Within vdW-DF2, (C₂H₈N)₂(Br₂)Br₂ (space group C2/m, No. 12) is found to have a computed E_gap of 1.75 eV.
Within r2SCAN+U+rVV10, schafarzikite-type NiSb₂O₄ is found to have a volumetric mass density of 5.86 g/cm³ and a decomposition energy (negative if stable) of -24 meV/atom.
Within r2SCAN, Na₂RuTaO₆ (space group R-3, No. 148) is found to have a volume per atom of 12.5 Å3/atom.
Within r2SCAN+D4, AuTeCl (space group P-3, No. 147) is found to have a net spin moment of 0.00 μB per atom.
Within r2SCAN, Na₄GeO₃(O₂) (space group P-1, No. 2) is found to have a heat of formation of -1.60 eV/atom.
Cs₂Li₃I₅ (space group C2/m, No. 12) (element: Li) was studied in PET-MAD, harmonic (on a structure that the potential relaxed and DFT didn't), where its minimum optical mode frequency at Γ from a machine-learning force field (MLFF, imaginary modes negative) equals 28 cm-1, its maximum phonon frequency at Γ from a machine-learned interatomic potential (no NAC) equals 304 cm-1, its phonon ω_min over cell-doubling q (ML potential, < 0 if imaginary) equals 16 cm-1, its MLIP minimum phonon frequency ω_min (negative if imaginary, otherwise 0) equals 0 cm-1, its MLIP maximum phonon frequency equals 323 cm-1 and its MLIP-predicted mean phonon wavenumber equals 106 cm-1.
Within r2SCAN+rVV10, Lu₂MgSe₄ (space group Imma, No. 74) is found to have a net spin moment of 0.00 μB per atom.
CsMnF4 (space group P4/n) was studied in r2SCAN+rVV10 (remark: the magnetic order is undecided), where its maximum atomic magnetic moment μ_max equals 3.24 μ_B, its magnetization equals 0.48 T and its min(E_non-FM) − EFM equals 0.0 meV per magnetic atom. When it is measured, the ordered moment is 4 μB (for Mn, 2.2 K, neutron powder diffraction).
Mn5Ni5H (space group C2/m) was studied in r2SCAN, where its maximum atomic magnetic moment μ_max equals 3.74 μ_B, its magnetization equals 2.16 T, its abs((N_↑ − N_↓)/(N_↑ + N_↓)) at EF equals 31 % and its min(E_non-FM) − EFM equals 46 meV per magnetic atom.
Within PBEsol, NbNiB (space group Cmcm, No. 63) (compare: mixture) is found to have a volume calculated with the PBEsol functional of 10.93 Å3/atom and a PBEsol formation energy of -0.621 eV/atom. Measurements on it find a volume of 11.41 Å³/atom (diffraction).
SrAlSbTe₄ (space group Ama2, No. 40) was studied in r2SCAN, where its volumetric mass density equals 4.85 g/cm³, its decomposition energy (negative if stable) equals 73 meV/atom and its cohesive energy Ec equals 3.20 eV/atom.
Within HSE06, Bi₂GeO₅ (space group Cmc2₁, No. 36) is found to have a computed E_gap of 3.87 eV. In experiments on Bi2GeO5 (orthorhombic, Cmc21), the optical gap is 3.35 eV (powder, nanostructure, from absorption edge near 370 nm, nanosheet microflowers, UV-vis diffuse reflectance).
Within r2SCAN+D4, V2Pt3 (space group I4/mmm) is found to have a volumetric mass density of 16.12 g/cm³, a decomposition energy (negative if stable) of 35 meV/atom and a Fermi-level density of states of 0.62 per eV per atom.
Within HSE06, rock salt TlCl (space group Fm-3m, No. 225) is found to have a computed direct band gap of 3.02 eV. As measured, TlCl (CsCl structure, Pm-3m) has a smallest direct gap of 3.41 eV (4.2 K, X6+ to X6-).
BaYMn₂O₆ (space group Pmma, No. 51) was studied in PBE, where its heat of formation equals -2.40 eV/atom.
β-Mn₂V₂O₇ (space group C2/m, No. 12) was studied in HSE06, where its net spin moment equals 0.00 μB per atom.